Calculated properties

With r²SCAN+D3, we obtain for Ag$_2$KSbS$_4$ in I$\bar{4}$2m a mean atomic volume of 24.6 Å3/atom. In the lab, it shows a volume of 25.01 Å³/atom (diffraction).

Calculations on c-BN with vdW-DF-cx yield a mean atomic volume of 5.9 Å3/atom. Experimentally, it has a volume of 5.91 Å³/atom (diffraction).

With optB86b-vdW, we obtain for rock-salt BaTe a mean atomic volume of 42.7 Å3/atom. Experimentally, it has a volume of 42.62 Å³/atom (diffraction).

With revPBE+D3, we obtain for W$_2$BiEuO$_9$ in Pnma a mean atomic volume of 14.3 Å3/atom. Measurements on it find a volume of 13.99 Å³/atom (293 K, diffraction).